Calculated properties

BaSrNb₂O₆ [Fm3̄m], pressure: 10 GPa by r2SCAN (remark: without LO-TO splitting) → highest zone-center phonon frequency 790 cm-1
SnO₂ [P3̄m1] by r²SCAN+D3(BJ) (remark: without LO-TO splitting) → highest zone-center phonon frequency 520 cm-1; vs expt.: SnO2 (rutile (cassiterite), P42/mnm): highest zone-centre phonon = 773 cm⁻¹ (Raman)
C54-TiSi₂, +2.4% axial strain along [100] at fixed cross-section by MACE-MPA-0 (machine-learned potential) (remark: without LO-TO splitting) → highest zone-center phonon frequency 347 cm-1
TiAg [Pmma] by PBEsol (remark: without LO-TO splitting) → highest zone-center phonon frequency 232 cm-1